hybrid DFT (HSE06) run on Zn₂SiO₄-V in Imma, +1.5% biaxial strain in the (001) plane finished: atomic volume = 10.1 A^3/atom; vs observed: unstrained Zn2SiO4 (Imma): volume = 9.90 Å³/atom (diffraction)
DFT (r2SCAN) run on S1 Te1 Zn2 in I4̄2d finished: Voigt–Reuss–Hill shear modulus = 30.09 GPa, Young's modulus E in the Hill approximation = 77.69 GPa, elastic stiffness coefficient c11 = 87.15 GPa, elastic stiffness coefficient c12 = 48.65 GPa, elastic stiffness coefficient c13 = 49.74 GPa
rev-vdW-DF2 run on S1 Se1 Si1 in Pccm (remark: doubtful: it relaxed to a cell whose proportions differ from the given one's by over 8%) finished: energy per atom referenced to the Pbcm-ordered phase with 33% unlike pairs = 6.529 meV/atom
DFT (PBEsol) run on Br1 F1 Pb1, nanosheet, on the lattice of PbFI finished: harmonic average of the effective mass of holes over crystal directions = 0.938 m₀
rigid-ion Morse (force field) run on cubic SrTiO3 in Pm-3m, +1.2% biaxial strain in the (111) plane finished: atomic volume = 12.3 A^3/atom; vs observed: unstrained SrTiO3 (Pm-3m): volume = 11.91 Å³/atom (diffraction)
PET-MAD-S 1.6 (machine-learned potential) run on Hg6 Nb1 Zr1 in Amm2 finished: E_f = 0.08 eV per atom
rVV10 run on Br6 Ca6 O2 S1 in P3̄1m finished: electron effective mass m* = 0.80 m₀
DFT (PBEsol) run on Au1 Cu4 In3 Ni4 in P3m1, at 3 GPa finished: density of states within about 0.4 eV of the Fermi energy = 0.483 states/eV per atom
WC run on In1 Mn2 Ti1 in P4/mmm (remark: doubtful) finished: atomic volume = 14.4 A^3/atom
PET-OMat-S (machine-learned potential) run on Ag1 Pt3 Rh4 in P2/m finished: atomic volume = 15.0 A^3/atom
PET-OMAD-S (machine-learned potential) run on Ga1 Mo2 Si1 in P6₃/mmc finished: atomic volume = 15.8 A^3/atom
rVV10 run on Te4 Ti3 in R3̄m finished: density of states within about 0.2 eV of the Fermi energy = 0.912 states/eV per atom
DFT (r2SCAN) run on Hf1 Mo1 N2 in P6̄m2, at 8 GPa finished: a-axis length = 3.126 angstrom, lattice constant c = 10.16 angstrom, crystallographic density Dx = 11.68 g/cc, average nearest-neighbour interatomic distance = 2.174 angstrom, minimum first-shell distance around Mo = 2.182 angstrom, longest Mo–neighbour distance in the first coordination sphere = 2.219 angstrom
r²SCAN+rVV10 run on Bi2 Ge3 Te6 in R3m finished: atomic volume = 30.5 A^3/atom; vs observed: volume = 28.37 Å³/atom (diffraction)
DFT (LDA) run on Co1 Ru3 in Pmm2 finished: density of states within about 0.2 eV of the Fermi energy = 1.110 states/eV per atom, ⟨vF⟩ = 3.584 10⁵ m/s, maximum local spin moment = 0.002 μ_B
rSCAN run on Be1 Cu1 Hg1 S3 in Imm2 finished: computed band gap Eg = 0.00 eV
DFT (r2SCAN) run on Ge1 Ti8 in I4/mmm, +2% uniaxial strain along [110], other dimensions held finished: density of states within about 0.2 eV of the Fermi energy = 1.162 states/eV per atom, strain-induced change in total energy = 2.914 meV/atom, σ (uniaxial, tension positive) = 3.003 GPa
DFT (PBEsol) run on Cr1 F6 Tl1 in R3̄ finished: atomic volume = 13.6 A^3/atom
DFT (LDA) run on Bi1 F1 S1 in Pnma finished: computed direct band gap = 1.876 eV
DFT (PBEsol) run on Ag2 Ge1 O4 Pb1 in P6̄m2 finished: atomic volume = 15.6 A^3/atom
HSE06+D3(BJ) run on Hf4 Se7 Te1 in P3m1, on the lattice of Pt4Se7Te finished: density of states within about 0.4 eV of the Fermi energy = 0.135 states/eV per atom
SevenNet-0 (machine-learned potential) run on Ag2 As2 Ba1 Mg1 O8 in P3̄ finished: bulk modulus B0 = 72 GPa
LDA (VWN) run on Bi2 O2 Se1 in I4/mmm, +2.25% shear strain between [001] and [100] (remark: doubtful) finished: harmonic average of the effective mass of holes over crystal directions = 0.469 m₀; vs observed: unstrained Bi2 O2 Se1 (I4/mmm): hole mass = 2.41 m_e (single crystal, longitudinal, ARPES)
DFT (r2SCAN) run on Ca1 O5 Sr1 Te1 in P1 finished: electron effective mass m* = 0.58 m₀